Sc2AsSe in C2/m, monoclinic | HSE03 | atomic volume 20.4 Å^3/atom
Pd3Au in I4/mmm, tetragonal | PBEsol | ΔH_f -0.05 eV atom⁻¹
VCr2S6 in P-31m, trigonal | r2SCAN+rVV10 | ρ 3.663 g/cm³ | average nearest-neighbour interatomic distance 2.349 angstrom | lattice constant a 5.756 angstrom | unit cell dimension c 5.486 angstrom | V–neighbour distance averaged over the 6 closest atoms 2.346 angstrom | Cr–neighbour distance averaged over the 6 closest atoms 2.359 angstrom
HfS3 in P21/m, +4.5% uniaxial strain along [010], other dimensions held | rVV10 (remark: without LO-TO splitting) | highest-frequency Γ mode without LO–TO splitting 494 cm^-1; vs experiment: unstrained HfS3 (ZrSe3 type, P21/m): highest zone-centre phonon = 525 cm⁻¹ (Bu mode, S-S pair stretch, infrared transmission)
CdMg3S3Se in R3m, rhombohedral | r2SCAN+rVV10 | atomic volume 24.0 Å^3/atom
Au2ZnSiTe4 in I-4, tetragonal | HSE06 | calculated bandgap energy 0.65 eV
SrReGe in P4/nmm, tetragonal | r2SCAN | min. optical phonon freq. at Γ (imag. as negative) -91.35 cm^-1
γ-GaSe | PET-OMAD-S+D3(BJ) (machine-learned potential) (remark: without LO-TO splitting) | highest-frequency Γ mode without LO–TO splitting 307 cm^-1; vs experiment: highest zone-centre phonon = 307.4 cm⁻¹ (γ, single crystal, 298 K, A1 mode, Raman scattering)
MgSiP2 in Cm, monoclinic | TM | atomic volume 20.6 Å^3/atom; vs experiment: MgSiP2 (I-42d): volume = 20.65 Å³/atom (diffraction)
Cs3RbBr8 in Cm, monoclinic | r2SCAN (remark: doubtful) | electron effective mass 1.17 m₀
ScInN2 in C2/m, monoclinic, +2.4% uniaxial deformation along [001] | HSE06 | calculated bandgap energy 2.51 eV
Mg3CdPt4In4 in P-43m | HISS | calculated bandgap energy 0.00 eV